Within LDA, TaW2S4Se2 (P3m1) (remark: doubtful: it includes the strain energy of another functional's geometry) is found to have a formation energy of -0.9 eV/atom.

MoSi2 (Pnma) was studied in GGA-PBEsol, where its formation energy equals -0.6 eV/atom. In the lab, MoSi2 (I4/mmm) shows a formation enthalpy of -137 kJ/mol (give or take 0.016, at 298 K, by combustion calorimetry).

HgGeO3 (R-3c) was studied in TM (remark: doubtful: it includes the strain energy of another functional's geometry), where its formation energy equals -1.2 eV/atom.

Ti3InN (Pm-3m) was studied in GGA-PBEsol, where its formation energy equals -1.0 eV/atom.

Within PET-OMAD-S (machine-learned potential), Y3In3Se2S4 (P1) is found to have a formation energy of -1.4 eV/atom.

CoPtNi3Al3 (Amm2) was studied in GGA-PBEsol, where its formation energy equals -0.5 eV/atom.

Within MACE-MPA-0 (machine-learned potential), InB4NP4 (R3m) is found to have a formation energy of -0.1 eV/atom.

MoNi9As2 (P4/mmm) was studied in GGA-PBEsol, where its formation energy equals -0.1 eV/atom.

Within SevenNet-0+D3(BJ) (machine-learned potential), Sc2CF2 (R-3m) is found to have a formation energy of -2.5 eV/atom.

NaRhCl6 (R-3) was studied in AM05 (remark: doubtful: it includes the strain energy of another functional's geometry), where its formation energy equals -0.8 eV/atom.

Mg2Ta3O8 (C2/m) was studied in WC (remark: doubtful: it includes the strain energy of another functional's geometry), where its formation energy equals -2.7 eV/atom.

Ba2C3 (Pnnm) was studied in PBEsol+D3, where its formation energy equals 0.0 eV/atom.

TiTaO4 (C2/m) was studied in r²SCAN, where its formation energy equals -3.1 eV/atom.

Ta5NbC2As2 (Amm2) was studied in GGA-PBEsol, where its formation energy equals -0.6 eV/atom.

Ta4InGa (C2/m) was studied in TM (remark: doubtful: it includes the strain energy of another functional's geometry), where its formation energy equals 0.0 eV/atom.

Cd3HgS2Te2 (Pm) was studied in LDA, where its formation energy equals -0.4 eV/atom.

SrCd2Sn2 (P2_1/m) was studied in GGA-PBEsol, where its formation energy equals -0.4 eV/atom.

Within WC, CsNa2TaSe3S (Cm) (remark: doubtful: it relaxed to a cell whose proportions differ from the given one's by over 8%) is found to have a formation energy of -1.2 eV/atom.

HfFe4Cu (F-43m) was studied in r²SCAN, where its formation energy equals 0.0 eV/atom.

TiB3 (R-3m) was studied in SevenNet-l3i5 (machine-learned potential), where its formation energy equals -0.6 eV/atom.

PtCuO4 (I4_1md) was studied in SCAN+rVV10 (remark: doubtful: it includes the strain energy of another functional's geometry), where its formation energy equals -0.6 eV/atom.

La3YIn4 (P4/mmm) was studied in GGA-PBEsol, where its formation energy equals -0.5 eV/atom.

Within optB88-vdW, Ti3Mo5 (Pbam) (remark: doubtful: it includes the strain energy of another functional's geometry) is found to have a formation energy of -0.1 eV/atom.

Within HSE, Ta2Co3Al3 (P4mm) (remark: doubtful: it includes the strain energy of another functional's geometry) is found to have a formation energy of 0.0 eV/atom.